Calculated properties

Cd4S3Te (P3m1) / Stillinger-Weber (force field) / frequency of the lowest Γ-point optical mode (negative values denote imaginary frequencies) 49.63 cm-1
BiGdO8V2 (I-4m2) / r²SCAN / calculated bandgap energy 3.13 eV [expt.: BiGdO8V2 (alloy, I41/amd): band gap 2.6 eV (diffuse reflectance)]
N3Ta2Zr (C2/m), [001] axis strained uniaxially by +1.5% / PET-OMat-S (machine-learned potential) / volume 11.3 Å³/atom
BiS3Sb, free-standing 2D crystal / GGA-PBEsol / CBM depth below vacuum 4.43 eV
Mo3NbSe8 (Pmm2), [001] axis strained uniaxially by -3% / r2SCAN+D3(BJ) / a-axis length 3.372 Å / unit-cell edge length b 12.93 Å / c-axis length 5.620 Å / ρ 6.861 g/cm³ / average nearest-neighbor distance 2.519 Å / distance from niobium to the closest atom in its first coordination shell 2.559 Å
MgZnSe2 (P3m1), P3m1 order with 38% unlike pairs / PET-MAD-S 1.6+D3(BJ) (machine-learned potential) / E_form -1.15 eV per atom
Si4TiW (Amm2), [100] axis strained uniaxially by -2% / GGA-PBEsol / a-axis length 3.796 Å / unit-cell edge length b 3.378 Å / c-axis length 12.85 Å / ρ 6.934 g/cm³ / average nearest-neighbor distance 2.537 Å / distance from titanium to the closest atom in its first coordination shell 2.592 Å
CuInSn (I4mm) / rev-vdW-DF2 (remark: doubtful) / mean density of states in a window of roughly ±0.2 eV centred on E_F 0.486 states/eV per atom / mean Fermi speed 9.670 10⁵ m/s
SnGe7C4 (Cm) / MACE-MPA-0 (machine-learned potential) / volume 16.3 Å³/atom
CuMgSSe (Pmm2) / PET-OMat-S (machine-learned potential) / compression modulus 60 GPa
CuO3Sr2 (Immm), [010] axis strained uniaxially by +0.75% / revTPSS / mean density of states in a window of roughly ±0.2 eV centred on E_F 0.117 states/eV per atom
BiGaSn2Y2 (Amm2) / GGA-PBE / a-axis length 6.493 Å / unit-cell edge length b 4.409 Å / c-axis length 11.21 Å / ρ 7.179 g/cm³ / average nearest-neighbor distance 3.038 Å
Re2Te8TiW (Pm) / PBE+D3(BJ) / distance from tungsten to the closest atom in its first coordination shell 2.689 Å / longest W–X distance (X = first-shell neighbor) 2.895 Å
cubic CaO3Ti / LAK / volume 11.7 Å³/atom [expt.: CaO3Ti (Pnma): volume 11.18 Å³/atom (298 K, diffraction)]
MoSe8TaW2 (Pmm2) / GFN1-xTB (tight binding) (remark: without LO-TO splitting) / ω_max(Γ) 302 cm-1
CoNiSi4 (R-3m), [0001] axis strained uniaxially by -1.5% / GFN1-xTB (tight binding) / volume 14.1 Å³/atom
TaTi3Si4 (Pmmm), -0.5% biaxial strain in the (100) plane / GGA-PBE / volume 14.9 Å³/atom
AlN (F-43m) / PBE+D3 / calculated bandgap energy 3.32 eV [expt.: band gap 5.4 eV (zincblende, 298 K)]
Ti3Sn (Pm-3m), -1.5% uniaxial strain along [001] / GGA-PBEsol / mean density of states in a window of roughly ±0.2 eV centred on E_F 1.366 states/eV per atom / mean Fermi speed 1.916 10⁵ m/s / E(ε) − E(0) 0.242 meV per atom / longitudinal stress in uniaxial tension (+) or compression (−) -0.229 GPa
GeSiTiZr (Pmmm), [001] axis strained uniaxially by +1% / r²SCAN / volume 17.2 Å³/atom
S5Se3W4 (Cm), ordering with Cm symmetry, 55% of pairs unlike / PBE+D3(BJ) / volume 18.4 Å³/atom
Ge3Pt8Si5 (Pm), [010], [100] shear strain component = +4.5% / DFT-LDA / average nearest-neighbor distance 2.412 Å / distance from germanium to the closest atom in its first coordination shell 2.467 Å / longest Ge–X distance (X = first-shell neighbor) 2.952 Å
Cl4IRb5 (P4/mmm), pressure: 0.5 GPa / GGA-PBE / volume 37.9 Å³/atom
CNZr2 (P4/mmm), at the lattice parameters of Nb2CN / GGA-PBEsol / calculated bandgap energy 0.00 eV
BrCl5Cs2InY (I4mm) / GGA-PBE / E_form -1.94 eV per atom
rhombohedral BiFeO3 (R3c), pressure: 6 GPa / r²SCAN / net magnetic moment μ 0.00 μB per atom [expt.: BiFeO3 (perovskite): saturation moment per atom 0.01 μB (in a saturating field, 5 K, weak ferromagnetism of canted antiferromagnet, epitaxial film, SQUID magnetometry)]
GaN2Sc (P-4m2), [100] axis strained uniaxially by +1.5% / PET-OMat-S (machine-learned potential) / volume 13.3 Å³/atom
NbSi2Ti (Pmmm) / PET-OMat-S (machine-learned potential) / frequency of the lowest Γ-point optical mode (negative values denote imaginary frequencies) -90.33 cm-1
B2InSb3 (P-6m2) / PET-OMAD-S (machine-learned potential) (remark: doubtful: it includes the strain energy of another functional's geometry) / E_form 0.58 eV per atom
GePd2Pt2Si3 (Pm), pressure: 20 GPa / GGA-PBEsol / volume 13.8 Å³/atom
Ag2CuIn (P3m1), pressure: 2 GPa / PET-OMAD-S (machine-learned potential) / volume 16.8 Å³/atom
Au3CuSn4 (Pmma), [001] axis strained uniaxially by +2% / r²SCAN / mean density of states in a window of roughly ±0.4 eV centred on E_F 0.346 states/eV per atom